{"formula": "MoNi4As2 (molybdenum nickel arsenide)", "sg": "P4_2/mnm, No. 136", "xc": "DFT (r2SCAN)", "shear modulus [GPa]": 61, "Young's modulus [GPa]": 168}
{"formula": "Fe2CuGe2 (iron copper germanide)", "sg": "Pmma, No. 51", "xc": "DFT (r2SCAN)", "shear modulus [GPa]": 72, "Young's modulus [GPa]": 179}
{"formula": "sulvanite (Cu3VS4)", "xc": "DFT (r2SCAN)", "shear modulus [GPa]": 28, "Young's modulus [GPa]": 70}
{"formula": "silver(I) dichromate (Ag2Cr2O7)", "sg": "P-1, No. 2", "xc": "DFT (r2SCAN)", "net moment [μB per atom]": 0.00}
{"formula": "Ga3Se (gallium selenide)", "sg": "R-3m, No. 166", "xc": "r²SCAN+rVV10", "net moment [μB per atom]": 0.00}
{"formula": "ordered inverse spinel manganese orthotitanate", "xc": "r²SCAN+U", "net moment [μB per atom]": 0.00, "measured": "Mn2TiO4 (spinel, Fd-3m): saturation moment per atom 0.0643 μB"}
{"formula": "calcium tungsten oxide (CaWO4)", "sg": "P2/c, No. 13", "xc": "hybrid DFT (HSE06)", "calculated least direct gap [eV]": 5.13, "calculated band gap with spin-orbit coupling [eV]": 4.95}
{"formula": "RbSrCl3 (rubidium strontium chloride)", "sg": "R-3, No. 148", "xc": "diffusion Monte Carlo on cohesion (with LDA's fixed nodes, against r²SCAN+rVV10)", "correction by diffusion Monte Carlo to the cohesive energy [eV per atom]": -0.04}
{"formula": "Ag2ZnSnTe4", "sg": "I-4", "case": "(100) surface", "xc": "r²SCAN+rVV10", "remark": "perhaps lowered by a distortion", "surface energy [J/m²]": 0.53}
{"formula": "Rb3AuPb4", "sg": "Pmmn", "xc": "DFT (r2SCAN)", "net moment [μB per atom]": 0.00}
{"formula": "Fe7Si2 (iron silicide)", "sg": "P-3m1, No. 164", "xc": "DFT (r2SCAN)", "volume [Å³ per atom]": 11.3}
{"formula": "Cr9FeB6 (chromium iron boride)", "sg": "I4/m, No. 87", "xc": "DFT (r2SCAN)", "bulk modulus [GPa]": 240}
{"formula": "Ca-Pt-Al compound CaPt3Al2", "sg": "P6/mmm, No. 191", "xc": "DFT (r2SCAN)", "energy given off on taking up N2 [eV per molecule]": 3.61, "mass that the first step takes up as N2 [%]": 1.0}
{"formula": "C49 titanium disilicide", "sg": "Cmcm, No. 63", "xc": "revTPSS", "volume [Å³ per atom]": 13.9, "measured": "TiSi2 (Fddd): volume 14.14 Å³/atom (diffraction)"}
{"formula": "Sr2AlO3F", "sg": "P4/nmm, No. 129", "case": "(001)-oriented surface", "xc": "DFT (r2SCAN)", "surface energy [J/m²]": 0.46}
{"formula": "NiRhAs (nickel rhodium arsenide)", "sg": "P4/nmm, No. 129", "xc": "DFT (r2SCAN)", "relative energy of the half-Heusler form [meV per atom]": 86}
{"formula": "ZrTi2Al5", "sg": "I4/mmm", "xc": "the RPA on formation and cohesion (on r²SCAN's orbitals)", "remark": "from hcp Zr and hcp Ti", "formation energy by the RPA [eV per atom]": -0.49}
{"formula": "SrYSi4N7", "sg": "P63mc", "xc": "diffusion Monte Carlo on cohesion (with LDA's fixed nodes, against r²SCAN)", "correction by diffusion Monte Carlo to the cohesive energy [eV per atom]": 0.06}
{"formula": "orthorhombic dimanganese boride", "case": "(101)-oriented surface", "xc": "DFT (r2SCAN)", "work function [eV]": 4.64}
{"formula": "pyrochlore cadmium pyroantimonate", "xc": "hybrid DFT (HSE06)", "volume [Å³ per atom]": 12.4}
{"formula": "trisodium hexahydroaluminate (Na3AlH6)", "sg": "P2_1/c, No. 14", "xc": "hybrid DFT (HSE06)", "calculated least direct gap [eV]": 4.11}
{"formula": "PtGeTe", "sg": "P2_13, No. 198", "xc": "DFT (r2SCAN)", "volume [Å³ per atom]": 20.8}
{"formula": "Ba2P7I", "sg": "P2_1/m, No. 11", "xc": "DFT (r2SCAN)", "volume [Å³ per atom]": 27.3}
{"formula": "sibirskite (CaBO2(OH))", "case": "(10-2)-oriented surface", "xc": "DFT (r2SCAN)", "surface energy [J/m²]": 0.60}